DFT results

Formula & Space group & Case & Theory & V/N [Å^3/atom] & experimental value \\
\hline
Mn-Ru compound MnRu$_4$ & R$\bar{3}$m & - & MACE-MPA-0 (machine-learned potential) & 13.6 & - \\
In2GaAlSb4 & Pm & - & PET-OMAD-S (machine-learned potential) & 31.6 & - \\
lanthanum lutetium oxide & I4/mcm & - & vdW-DF & 15.5 & - \\
nickel disilicide & Fm$\bar{3}$m & - & LDA & 12.8 & volume = 13.17 Å³/atom (diffraction) \\
barium chromium oxide BaCr$_7$O$_{12}$ & Im$\bar{3}$ & - & PBE+U & 10.8 & - \\
zirconium titanium vanadium silicide ZrTi$_2$VSi$_4$ & Pmmm & 3 GPa & LDA & 14.0 & - \\
Li$_2$GeWS$_6$ & R3 & - & PET-MAD-S 1.6 (machine-learned potential) & 19.1 & - \\
In2Ga2SSe3 & P3m1 & -3% biaxial strain in the (0001) plane & MACE-MPA-0+D3(BJ) (machine-learned potential) & 25.6 & - \\
Pt-Co-Ni compound Pt$_3$CoNi$_8$ & Pmmm & - & PET-OMat-S (machine-learned potential) & 12.1 & - \\
CaPbO3 & Pm-3m & - & PBE & 15.3 & - \\
epsilon-silver vanadium oxide & - & +1.5% strain applied along the [001] axis & PBE & 12.6 & unstrained Ag2V4O11 (C2/m): volume = 12.13 Å³/atom (diffraction) \\
Ca2ScVO6 & I4/m & - & r2SCAN+rVV10 & 11.3 & - \\
B20 MnSi & P213 & +2% biaxial strain in the (111) plane & PBE & 11.9 & unstrained MnSi (P213): volume = 11.82 Å³/atom (diffraction) \\
tantalum molybdenum carbide Ta$_5$MoC$_6$ & C2/m & 5 GPa & PET-OMat-S (machine-learned potential) & 10.9 & - \\
ordered In$_{0.5}$Ga$_{0.375}$Al$_{0.125}$N & Pm & - & PBE & 13.7 & - \\
germanium carbide & P3m1 & - & PBEsol+D3(BJ) & 11.8 & - \\
yttrium nickel carbide YNiC$_2$ & Amm2 & (001) in-plane biaxial strain of -1% & r²SCAN & 12.0 & - \\
delta-GaSe & P63mc & +1.2% biaxial strain in the (0001) plane & PBE+D3(BJ) & 24.9 & unstrained GaSe (P63mc): volume = 24.41 Å³/atom (diffraction) \\
Zr2Ti3N5 & I4/mmm & - & PBEsol & 10.4 & - \\
ordered Ge$_{1.5}$Si$_{1.5}$N$_4$ & P3 & (11$\bar{2}$0) in-plane biaxial strain of +3% & PBEsol & 12.0 & - \\
iron hafnium niobium oxide FeHf$_2$NbO$_8$ & Cmm2 & - & PBEsol & 11.7 & - \\
Ge2SeTe & Cm & -1% biaxial strain in the (010) plane & r²SCAN & 25.4 & - \\
B2 AlSc & Pm$\bar{3}$m & (001) in-plane biaxial strain of +2.4% & r²SCAN & 19.5 & - \\
Ta2WMoSi8 & Cmm2 & -2% biaxial strain in the (100) plane & MACE-MPA-0 (machine-learned potential) & 13.5 & - \\